formula & space group & functional & result & expt. \\
\hline
U2Sc & P6/mmm & DFT-r2SCAN & computed bandgap 0.00 eV & - \\
monoclinic Li$_2$Ni$_2$TeO$_6$ & Cm & r2SCAN+U & E$_{form}$ -1.57 eV per atom & - \\
CaPtSi & P213 & the RPA on formation and cohesion (on PBEsol's orbitals) & formation energy in the random phase approximation -0.92 eV per atom & - \\
WBe2C2 & P-3m1 & DFT-r2SCAN & E$_{form}$ -0.06 eV per atom & - \\
monoclinic LiFeSi$_2$O$_6$ & C2/c & DFT-HSE06 & cell volume per atom 10.5 A^3/atom & volume 10.42 Å³/atom (298 K, diffraction) \\
tetragonal ZrHgSnTe & P4/nmm & DFT-r2SCAN & shear modulus μ 28 GPa; E 70 GPa & - \\
tetragonal ZrTiAg & I4mm & DFT-r2SCAN & E$_{form}$ -0.05 eV per atom & - \\
Tl3Bi2Mn2F13 & P1 & DFT-r2SCAN & crystal density 6.47 g/cm^3; energy above the convex hull of competing phases 69 meV per atom; cohesive energy (E$_{coh}$) 3.88 eV per atom & - \\